Crystal	Space group	Case	Theory	Remark	Result	measured
F₂NbO₈Sn₂V	No. 8	-	PET-OMAD-S (machine-learned potential)	-	lowest optical phonon at the zone centre (negative if imaginary) -51.20 cm⁻¹	-
Zr2InN	P63/mmc	+0.8% biaxial strain in the (0001) plane	DFT (r2SCAN)	-	density of states within about 0.2 eV of the Fermi level 0.412 states/eV per atom; energy relative to the unstrained cell 1.545 meV/atom; mean in-plane stress, positive in tension 1.884 GPa	-
Ba₂O₃Sr	No. 12	C2/m atomic arrangement	DFT-PBEsol	-	energy relative to the Immm order -0.537 meV/atom	-
CoRhRu	No. 25	-	DFT (r2SCAN)	-	volume 13.0 Å³/atom	-
Ni₅PdPtRu	No. 123	-	PET-OMat-S (machine-learned potential)	-	energy of formation 0.05 eV/atom	-
Co₂In₂PdPt	No. 156	-	DFT-PBEsol	-	energy of formation -0.03 eV/atom	-
Cu₄GeSiTe₆	No. 8	-	DFT (r2SCAN)	-	volume 26.4 Å³/atom	-
AgCoCu₂	No. 25	-	DFT (r2SCAN)	-	lattice constant a 2.644 Å; lattice constant b 8.697 Å; lattice constant c 4.494 Å; density 9.447 g/cm³; mean distance to the nearest neighbour 2.546 Å	-
Bi₃Ca₇O₂	No. 139	(001) plane strained biaxially by +1.6%	HSEsol	-	density of states within about 0.4 eV of the Fermi level 0.333 states/eV per atom; energy relative to the unstrained cell 2.841 meV/atom; mean in-plane stress, positive in tension 1.077 GPa	-
NbRuCoPt	Pmmm	-1.5% biaxial strain in the (001) plane	DFT (r2SCAN)	-	theoretical band gap 0.00 eV	-
Ag7Ga2	P-3m1	+2% uniaxial strain along [0001], other dimensions held	TPSS	-	density of states within about 0.2 eV of the Fermi level 0.273 states/eV per atom	-
elemental nitrogen	No. 194	pressure: 0.5 GPa	CHGNet 0.3.0+D3(BJ) (machine-learned potential)	doubtful: it relaxed to a cell whose proportions differ from the given one's by over 8%	volume 17.7 Å³/atom	-
scandium monotelluride	No. 194	(101̄0) plane strained biaxially by -0.75%	HISS	doubtful: the k-mesh, or the interpolation on it, may be too coarse	density of states within about 0.2 eV of the Fermi level 0.434 states/eV per atom	-
As₂CuK₄Rb	No. 166	-	r2SCAN0	-	theoretical band gap 2.21 eV	-
C4H11NO2S	Pmn21	-	evGW0@r2SCAN	-	theoretical band gap 9.34 eV	-
CoNiAuAgSn4	Cm	-	HISS	-	theoretical band gap 0.00 eV	-
Cd₂Se₅Zn₃	No. 119	(001) plane strained biaxially by +1.2%	hybrid DFT (HSE06)	-	theoretical smallest direct gap 1.848 eV; hole mass (harmonic mean over directions) 0.289 m_e; energy relative to the unstrained cell 1.413 meV/atom; mean in-plane stress, positive in tension 0.737 GPa	-
Al₃Ga₅SSe₇	No. 156	pressure: 1 GPa	HSE06+D3	-	theoretical smallest direct gap 1.810 eV; hole mass (harmonic mean over directions) 0.533 m_e	-
Mn₄PtRh	No. 216	-	TM	not the ground state	volume 12.1 Å³/atom	-
Ga₃Np	No. 123	uniaxial [110] strain of +2.25%, laterally clamped	DFT (r2SCAN)	not the ground state	density of states within about 0.4 eV of the Fermi level 0.596 states/eV per atom; largest spin moment on one atom 3.614 μB	unstrained Ga3Np (Pm-3m): ordered moment = 1.5 μB (for Np, Mössbauer spectroscopy)
La₃LuO₉Sc₂	No. 156	-	hybrid DFT (HSE06)	-	mean electron mass 1.61 m_e	-
gallia	No. 62	-	DFT (r2SCAN)	-	theoretical smallest direct gap 2.277 eV	Ga2O3 (β, C2/m): smallest direct gap = 4.9 eV (ARPES)
Re3Si2Te6	P-31c	-	MS0	-	theoretical band gap 0.00 eV	-
Fe3Co2Pt4Ni3	P2/m	-	hybrid DFT (HSE06)	-	theoretical band gap 0.00 eV	-